DFT results

r²SCAN, at 300 K with vibrations gives BeTm₂B₃C₂ (space group Pmc2₁) a phonon-corrected volume V at 300 K from the r2SCAN meta-GGA of 10.77 A^3/atom.
r²SCAN, at 300 K with vibrations gives ScSbO₄ (space group P2/c) a phonon-corrected volume V at 300 K from the r2SCAN meta-GGA of 11.76 A^3/atom.
r²SCAN, at 300 K with vibrations gives ZrGeO4 (space group I41/amd) a phonon-corrected volume V at 300 K from the r2SCAN meta-GGA of 11.86 A^3/atom. Experiment gives ZrGeO4 (I41/a) a volume of 10.41 Å³/atom (diffraction).
r²SCAN, at 300 K with vibrations predicts that ZnNa₆O₄ (space group P6₃mc) has a phonon-corrected volume V at 300 K from the r2SCAN meta-GGA of 13.25 A^3/atom.